Calculated properties

Calculations on orthorhombic Cs3AgF4 [No. 71] with SevenNet-0 (machine-learned potential) yield an atomic volume of 26.3 Å³ per atom. Calculations on monoclinic Sb3As5Se12 [No. 6] with HSE06+D3 yield an atomic volume of 26.0 Å³ per atom. Calculations on monoclinic Sc2FeZnB [No. 12] with r2SCAN yield an atomic volume of 16.4 Å³ per atom. With PET-MAD-S 1.6 (machine-learned potential), we obtain for trigonal Cs2PtF6 [No. 164] an atomic volume of 18.7 Å³ per atom. Calculations on monoclinic NbPt2Pd6 [No. 12] with PET-OMAD-S (machine-learned potential) yield an atomic volume of 14.8 Å³ per atom. With SevenNet-0 (machine-learned potential), we obtain for monoclinic CsTlO2 [No. 12] an atomic volume of 19.1 Å³ per atom. Calculations on monoclinic Sb2SeTe2 [No. 11] with PET-MAD-S 1.6+D3(BJ) (machine-learned potential) yield an atomic volume of 30.9 Å³ per atom. In experiments on Sb2SeTe2 (R-3m), the volume is 30.32 Å³/atom (302 K, diffraction). Calculations on CaRh2Al2 [P4/mbm] with r2SCAN yield an atomic volume of 16.1 Å³ per atom. With PBEsol, we obtain for monoclinic Pb3Ti2SnO9 [No. 8] an atomic volume of 12.8 Å³ per atom. Calculations on rhombohedral BaTl2MoWO8 [No. 160] with PBEsol yield an atomic volume of 17.7 Å³ per atom. With PBEsol, we obtain for CaMnF6 [Fm-3m] an atomic volume of 16.6 Å³ per atom. With PBEsol, we obtain for tetragonal ScNbSi [No. 139] an atomic volume of 17.9 Å³ per atom. With PBEsol, we obtain for orthorhombic Li12BiSb3 [No. 44] an atomic volume of 19.6 Å³ per atom. With rev-vdW-DF2, we obtain for As2O3 [C2] an atomic volume of 17.1 Å³ per atom. Experiment gives As2O3 (P21/c) a volume of 15.30 Å³/atom (diffraction). With r²SCAN+rVV10, we obtain for Sc6NiZn5 [Cmmm] an atomic volume of 17.8 Å³ per atom. Calculations on rhombohedral RbKCl2F12 [No. 148] with PET-MAD-S 1.6 (machine-learned potential) yield an atomic volume of 14.5 Å³ per atom. With r²SCAN+rVV10, we obtain for tetragonal Ti3Ni5 [No. 123] an atomic volume of 12.4 Å³ per atom. With PBEsol, we obtain for monoclinic TiPt5 [No. 10] an atomic volume of 14.9 Å³ per atom. With r2SCAN, we obtain for rhombohedral SrCa2Zn9 [No. 166] an atomic volume of 18.9 Å³ per atom. Calculations on monoclinic CuAgCdGeTe4 [No. 5] with PET-MAD-S 1.6+D3(BJ) (machine-learned potential) yield an atomic volume of 29.9 Å³ per atom. With r²SCAN+D3(BJ), we obtain for orthorhombic Ga3N2P [No. 44] an atomic volume of 13.8 Å³ per atom. With PET-MAD-S 1.6 (machine-learned potential), we obtain for AuAg4In [P-1] an atomic volume of 18.1 Å³ per atom. Calculations on orthorhombic MgCdZn8O10 [No. 65] with r2SCAN yield an atomic volume of 10.1 Å³ per atom. With r²SCAN+rVV10, we obtain for rhombohedral Ti4TaRu3Cu2 [No. 160] an atomic volume of 14.5 Å³ per atom. With MACE-MPA-0 (machine-learned potential), we obtain for trigonal Ti2TaC2N [No. 164] an atomic volume of 10.3 Å³ per atom. Calculations on monoclinic Co2PtAl4 [No. 12] with HSE06 yield an atomic volume of 13.3 Å³ per atom. Calculations on triclinic AgLiCdSiSe3S [No. 1] with HSE06 yield an atomic volume of 23.9 Å³ per atom. Calculations on Nb4Ru5Ni [C2/m] with r2SCAN yield an atomic volume of 15.1 Å³ per atom. Calculations on tetragonal CaPt2Ga2 [No. 129] with r²SCAN+rVV10 yield an atomic volume of 18.3 Å³ per atom. With r²SCAN+D4, we obtain for alpha-UB2C an atomic volume of 10.6 Å³ per atom. With PET-MAD-S 1.6 (machine-learned potential), we obtain for LaRhGe2 [Cmcm] an atomic volume of 20.7 Å³ per atom. Calculations on PdAu4 [I4/m] with PBEsol yield an atomic volume of 16.7 Å³ per atom.